DFT results

Al2B6N5P3 (P3m1), +1% [1-100] uniaxial strain
functional: GFN1-xTB (tight binding)
energy difference ΔE with respect to the unstrained lattice: 0.760 meV atom⁻¹
uniaxial normal stress (compression negative): 2.618 GPa

FeCo4Ga (C2/m)
functional: r²SCAN
magnetization M: 1.6 μ_B/atom

TlHgBr3 (Pm-3m)
functional: PBEsol
formation energy: -0.6 eV/atom

Nb4GaS8 (F-43m)
functional: PBEsol
atomic volume: 19 Å³ per atom
experiment: volume = 19.15 Å³/atom (50 K, diffraction)

P3S3O2 (I4/mmm)
functional: rev-vdW-DF2
formation energy: -0.3 eV/atom

Cr4RhPt (F-43m)
functional: PBEsol
atomic volume: 12 Å³ per atom

InAlP2 (P-4m2), +1% uniaxial strain along [001]
functional: HSE06@PBE
computed Eg (direct): 2.500 eV
experiment: Al0.5In0.5P (alloy, F-43m): smallest direct gap = 2.61 eV (film, 6e+17 carriers per cm³, p-type cladding layer in laser structure, photoreflectance)

BaAuZn2Ga (I4mm)
functional: PBEsol+D3(BJ)
density of states N(E) averaged over approximately EF ± 0.2 eV: 0.526 states/eV per atom

Nb2MoGe2 (P4/mbm)
functional: AM05
density of states N(E) averaged over approximately EF ± 0.2 eV: 0.642 states/eV per atom

Mg2ZrMoN4 (P2/m)
functional: SevenNet-0 (machine-learned potential)
formation energy: -1.0 eV/atom

GeSiO3 (P2/c), in the SnSiO3 lattice
functional: DD-RSH-CAM
computed Eg: 5.8 eV

PrNi5 (P6/mmm), +1.6% biaxial strain in the (0001) plane
functional: PBEsol
remark: doubtful: the cells may differ in a second way, such as a distortion that only some of them made, so their differences needn't come from the stated change
density of states N(E) averaged over approximately EF ± 0.2 eV: 2.148 states/eV per atom

Fe4Co3Mn (Pmmm)
functional: PBEsol
remark: doubtful
formation energy: 0.0 eV/atom

YAu2Al2 (I4/mmm)
functional: PET-MAD-S 1.6 (machine-learned potential)
bulk elastic modulus: 107 GPa

rutile magnesium fluoride, +3% biaxial strain parallel to (110)
functional: r²SCAN
computed Eg (direct): 7.702 eV
experiment: unstrained MgF2 (P42/mnm): optical gap = 11.8 eV (single crystal)

Pt2Pd2Co5 (C2/m)
functional: MACE-MPA-0 (machine-learned potential)
atomic volume: 13 Å³ per atom

Ta3Nb4Co6 (R-3m)
functional: MACE-MPA-0 (machine-learned potential)
lowest zone-centre optic mode frequency (negative when imaginary): 71.32 cm-1

Sn3S5Te (P31m)
functional: rev-vdW-DF2
remark: without LO-TO splitting
maximum zone-center phonon frequency (no LO-TO splitting): 307 cm-1

Mn2Ir4TlAl (P4/mmm)
functional: HSE06
remark: not the ground state; doubtful: it includes the strain energy of another functional's geometry
formation energy: -0.3 eV/atom

PdInF6 (P21/c)
functional: PBEsol
density of states N(E) averaged over approximately EF ± 0.4 eV: 0.251 states/eV per atom
total energy with respect to the P-1-ordered phase: -56.99 meV atom⁻¹

Ba2SnTiO6 (P4/mmm), started as Pmm2
functional: PBEsol
atomic volume: 13 Å³ per atom

Zr2N2O (I4/mmm)
functional: PBEsol
remark: doubtful
orientationally averaged effective hole mass (harmonic average): 0.743 mₑ

Mg5Zr4 (I4/mmm)
functional: MACE-MPA-0 (machine-learned potential)
elastic modulus C44: 49.86 GPa
ν (Hill average): 0.269
polycrystalline longitudinal sound velocity: 4.715 km s⁻¹
vt (polycrystal): 2.649 km s⁻¹
Debye temperature derived from elastic moduli: 309.9 K

Zr4Pt7Ge6 (Im-3m)
functional: TPSS
density of states N(E) averaged over approximately EF ± 0.4 eV: 0.727 states/eV per atom

NbSn3S2Se6 (P3m1)
functional: PET-OMAD-S (machine-learned potential)
remark: doubtful: it includes the strain energy of another functional's geometry
formation energy: -0.5 eV/atom

CdCuZn2O4 (P2/m)
functional: r²SCAN
lattice parameter a: 5.362 Å
unit-cell edge length b: 3.103 Å
unit-cell parameter c: 5.384 Å
ρ_calc: 7.187 g/cc
mean NN distance: 2.051 Å
cell angle beta (conventional cell): 107.1 degrees

CIN (Pmmn)
functional: SevenNet-l3i5+D3(BJ) (machine-learned potential)
remark: doubtful: it relaxed to a cell whose proportions differ from the given one's by over 8%
bulk elastic modulus: 23 GPa

FePtNi2 (P4/mmm)
functional: PBEsol
formation energy: -0.2 eV/atom

YNi2Sb (P63/mmc)
functional: PET-OMat-S (machine-learned potential)
bulk elastic modulus: 109 GPa

cubic potassium tantalum oxide
functional: r²SCAN
ν (Hill average): 0.236
polycrystalline longitudinal sound velocity: 7.480 km s⁻¹
vt (polycrystal): 4.399 km s⁻¹
Debye temperature derived from elastic moduli: 621.1 K
experiment: Poisson's ratio = 0.27, Debye temperature = 311 K (single crystal)

InPtAu6 (I4/mmm)
functional: HSE06
computed Eg: 0.0 eV

cobalt distannide (CoSn2) (I4/mcm)
functional: r²SCAN
lattice parameter a: 6.314 Å
unit-cell parameter c: 5.432 Å
ρ_calc: 9.088 g/cc
mean NN distance: 2.716 Å
shortest Co–neighbor distance in the first coordination shell: 2.716 Å
largest Co–ligand distance in the first coordination shell: 2.716 Å
experiment: a = 6.36, c = 5.45 Å (CuAl2 type, X-ray diffraction)